* fcc Ni: DFT (PBE) elastic constant C12 156.1 GPa, elastic constant C44 129.1 GPa, largest spin moment on one atom 0.669 μB, Poisson's ratio (Hill average) 0.292, longitudinal speed of sound in a polycrystal 5.993 km/s, transverse speed of sound in a polycrystal 3.248 km/s; vs expt.: C12 147.3 GPa (single crystal, 293 K, adiabatic), C44 118 GPa (fcc, single crystal, 298 K), ordered moment 0.6 μB (for Ni, reduced to saturation at 0 K), Poisson's ratio 0.32 (fcc, polycrystal, derived from measured elastic moduli), longitudinal speed of sound 5.63 km/s (polycrystal, 293 K), transverse speed of sound 2.96 km/s (polycrystal, 293 K)
* HfTiCr2N4 [P2/m]: SCAN (remark: doubtful) magnetic moment 0.50 μB per atom